First-principles data

Al4FeMn (space group P4/mmm) was studied in r2SCAN+rVV10, where its maximum local magnetic moment equals 2.87 Bohr magnetons, its net magnetization equals 0.00 T, its Fermi-level spin polarization magnitude equals 0.00 % and its energy change from FM to the most stable non-FM ordering equals -12 meV per magnetic atom.

Within r2SCAN meta-GGA, CNZr2 (space group R-3m) is found to have a net magnetic moment μ of 0.00 μ_B/atom.

Within DD-RSH-CAM with spin-orbit coupling, Ag2ZnSiSeS3 (space group Cm) is found to have a calculated band gap Eg of 2.47 eV.

Within evGW0, CdHgSeTe (space group I212121) is found to have a calculated band gap Eg of 0.61 eV.

Within r2SCAN meta-GGA, PbIn3O6 (space group R-3) is found to have a bulk modulus of 149 GPa.

Te4V3 (space group C2/m) was studied in r2SCAN, at 300 K with vibrations, where its mean atomic volume at room temperature (r²SCAN, lattice vibrations included) equals 24.91 Å³ per atom. Experimentally, it has a volume of 22.29 Å³/atom (diffraction).

AsMg2P3Si2 (space group C2) was studied in r2SCAN meta-GGA, where its net magnetic moment μ equals 0.00 μ_B/atom.

Within DFT (HSE06), MnO6Ti2Zn (space group R3) (start: HSE06) is found to have an Eg (HSE06 starting point for G₀W₀) of 3.46 eV.